We ran r2SCAN meta-GGA on La2CoAl8 (space group P4/mmm, no. 123) and found that its volume is 20 Å³ per atom. When MnSbO4 (space group Cm, no. 8) is calculated with r2SCAN+U, the volume is 12 Å³ per atom. We ran r2SCAN meta-GGA on BaCd2Ge2 (space group I4/mmm, no. 139) and found that its volume is 25 Å³ per atom. Experimentally, BaCd2Ge2 (I4/mmm) has a volume of 25.03 Å³/atom (298 K, diffraction). We ran r2SCAN meta-GGA on SrCuAlS3 (space group P2_1/m, no. 11) and found that its volume is 19 Å³ per atom. When C8H6BrNO3 (space group P-1, no. 2) is calculated with r2SCAN+rVV10, the volume is 11 Å³ per atom. When Rb2InI3 (space group C2/m) is calculated with r2SCAN+rVV10, the volume is 46 Å³ per atom. We ran r2SCAN meta-GGA on ScIr6Ga5 (space group Cmmm, no. 65) and found that its volume is 14 Å³ per atom. When Ca2Ni3PtGe4 (space group P-4m2) is calculated with r2SCAN meta-GGA, the volume is 17 Å³ per atom. We ran r2SCAN meta-GGA on RuAl3 (space group P42/mnm) and found that its volume is 17 Å³ per atom. When Y3NiIn5 (space group P-62m, no. 189) is calculated with r2SCAN meta-GGA, the volume is 23 Å³ per atom. We ran r2SCAN meta-GGA on Ca3Pu2TaN6 (space group C2/m, no. 12) and found that its volume is 14 Å³ per atom. We ran r2SCAN meta-GGA on LaZrIn6 (space group P4/mmm, no. 123) and found that its volume is 25 Å³ per atom. We ran r2SCAN+rVV10 on Tl2AgPdCl6 (space group I4/m, no. 87) and found that its volume is 24 Å³ per atom. We ran r2SCAN+U on Ra2MnCmO6 (space group Fm-3m, no. 225) and found that its volume is 15 Å³ per atom. We ran r2SCAN+rVV10 on Pb4I7Br (space group P3m1, no. 156) and found that its volume is 41 Å³ per atom. When Hf3Ag (space group Pm-3n, no. 223) is calculated with r2SCAN meta-GGA, the volume is 21 Å³ per atom.